PET-MAD-S 1.6+D3(BJ) (machine-learned potential) gives SrPdBr6 in R-3 (remark: without LO-TO splitting) a maximum zone-center phonon frequency (no LO-TO splitting) of 249 cm^-1.

HSE06 gives BaSrAsI in R3m (+1.6% biaxial strain in the (11-20) plane) a unit-cell edge length a of 4.771 angstrom, a length of lattice vector c of 24.72 angstrom, a volumetric mass density of 4.419 g/cm³, a mean nearest-neighbour (NN) spacing of 3.273 angstrom, a shortest I–neighbor distance in the first coordination shell of 3.606 angstrom and a maximum distance from I to its first-shell neighbors of 3.795 angstrom.

PET-OMAD-S (machine-learned potential) predicts that TaCuZn2 in P4/mmm has a volume per atom of 13.9 Å³ per atom.

HISS+SOC gives KCuC2 in P4/mmm a computed minimum direct band gap of 3.532 eV, a hole effective mass (harmonic mean over directions) of 1.018 m_e, a VRH shear modulus G of 16.66 GPa, an E_VRH of 42.87 GPa, an elastic stiffness constant C11 of 31.20 GPa and an elastic stiffness constant C12 of 13.26 GPa.

r²SCAN predicts that ScY3Ga2N6 in P3m1 (remark: doubtful) has a hole effective mass (harmonic mean over directions) of 2.378 m_e.

HSE06 predicts that tetragonal perovskite strontium hafnate (+1.5% biaxial strain in the (110) plane) has a computed bandgap of 5.53 eV. Experimentally, unstrained SrHfO3 (cubic perovskite, Pm-3m) has a band gap of 6.1 eV.

DD-r²SCANH predicts that Ba3Lu4O9 in R3 has a computed bandgap of 6.05 eV. In the lab, it shows a band gap of 5.64 eV (powder, diffuse reflectance).

GGA-PBEsol gives InAlBi2 in R3m a N(E) within ~0.2 eV of E_F of 0.061 states/eV per atom.